Crystal, Space group, experiment, Theory, G [GPa], Modulus of elasticity [GPa]
SrIr2GaSi, P4/nmm, -, r²SCAN, 62, 163
FeTiO3, P-1, -, r²SCAN+U, 67, 178
HfCo2Si2, I4/mmm, -, r²SCAN, 123, 309
La2Pt2O7, Fd-3m, -, r²SCAN, 78, 206
K2HgSnTe4, I-42m, -, r²SCAN, 10, 26
Sc6TeO12, R-3, -, r²SCAN, 85, 220
AgRhS2, R3m, -, r²SCAN, 28, 77
Cu2MnAl Heusler alloy, -, "shear modulus 50.9 GPa (300 K, Hill average of the elastic constants measured by Michelutti et al.), Young's modulus 132.2 GPa (300 K, Hill average of the elastic constants measured by Michelutti et al.)", r²SCAN, 54, 142
BaPbMnS4, Fdd2, -, r²SCAN+rVV10, 16, 41
TiGe, Pnma, -, r²SCAN, 78, 197
MoZn3, Pm-3m, -, r²SCAN, 89, 224
Ti3V2Mn3, Immm, -, r²SCAN, 71, 173